DFT results

orthorhombic NiPtCoFe (Pmmm), -0.75% [010] uniaxial strain; GGA-PBEsol; magnetic moment 1.39 μB/atom [experimental value: unstrained NiPtCoFe (alloy, Fm-3m): saturation moment per atom = 1.452 μB (50 K, isothermal magnetization)]